[r2SCAN] Al₃MgCa (I-4m2, tetragonal), (101) surface: E_surf = 1.0 J/m2
[PBEsol] Pd3Pt2 (I4/mmm), (001) surface: E_surf = 1.9 J/m2
[r2SCAN+rVV10] Sr2CuO2Cl (R-3m): average volume per atom = 21 Å³/atom; vs observed: Sr2CuO2Cl (P3121): volume 21.34 Å³/atom (diffraction)
[r2SCAN+rVV10] thallium cobaltinitrite (Tl₃Co(NO₂)₆) (Fm-3, cubic): bulk modulus B = 33 GPa
[r2SCAN+rVV10] InBi₃Se₆ (Pm, monoclinic): modulus of rigidity (G) = 18 GPa, elastic modulus = 46 GPa
[r2SCAN] Ni₁₂FeGe₃ (P4/mmm, tetragonal) (remark: the magnetic order is undecided): magnetic moment = 0.4 μB/atom
[r2SCAN] Mn3Fe9Co (P1), (010) surface: E_surf = 2.6 J/m2
[HSE06+D3] HgAg₂GeTe₃S (Cm, monoclinic): theoretical E_gap = 0.8 eV
[r2SCAN] Y7Pt3 (P63mc): largest atomic magnetic moment = 0.21 Bohr magnetons, J_s = 0.11 T, abs((N_↑ − N_↓)/(N_↑ + N_↓)) at E_F = 24 %
[G₀W₀@r2SCAN] wurtz-stannite CdLi₂SiS₄, start: r²SCAN: difference between the direct and fundamental band gaps (G0W0 from r2SCAN) = 0.05 eV
[r2SCAN] Ta₂Cd₃O₈ (C2/c, monoclinic): shallow-donor binding energy in the hydrogenic effective-mass approximation = 37.2 meV, donor Bohr radius = 11.3 angstrom, effective static dielectric constant seen by a point charge = 17.3
[r2SCAN] Ba₇Sr₈GeO₃₂ (P1, triclinic): magnetic moment = 0.0 μB/atom
[r2SCAN] YAP (yttrium orthoaluminate), V_O× center, oxygen-rich environment: defect formation energy = 7.1 eV
[r2SCAN] GaFe₃Si₂ (P2₁2₁2₁, orthorhombic): modulus of rigidity (G) = 106 GPa, elastic modulus = 263 GPa
[r2SCANh] Nb₁₆MgCa₇O₃₂ (Cm, monoclinic): theoretical E_gap = 2.0 eV
[r2SCAN] double perovskite barium calcium tungstate (Fm-3m, cubic): modulus of rigidity (G) = 71 GPa, elastic modulus = 179 GPa
[r2SCAN+rVV10] Zn₂Ag₃Ba (P6/mmm, hexagonal), (11-22) surface: E_surf = 1.0 J/m2
[r2SCAN] Ir₄Ni₃Ta (I4/mmm, tetragonal), (116) surface: E_surf = 2.5 J/m2
[r2SCAN] Cu₃PdLa₄ (Pmm2, orthorhombic), (001) surface: E_surf = 0.7 J/m2
[r2SCAN] Co₂ScSi₂ (I4/mmm, tetragonal), (104) surface, spin polarization neglected: E_surf = 2.1 J/m2
[r2SCAN+rVV10] GdSbI₆ (R3, rhombohedral): average volume per atom = 42 Å³/atom
[r2SCAN] NiSc₄Ge₈ (Pmm2, orthorhombic): magnetic moment = 0.0 μB/atom
[a hydrogen-like model (on r2SCAN+rVV10's band mass)] GeAs₄Se₇ (P-3m1, trigonal), Ti_Ge center (remark: a hydrogen-like estimate): donor transition level below the conduction band minimum = 0.00 eV, deepest defect level measured from the nearest band edge = 0.00 eV
[optB86b-vdW] Cs2AgBiCl6 double perovskite (Fm-3m): magnetic moment = 0.0 μB/atom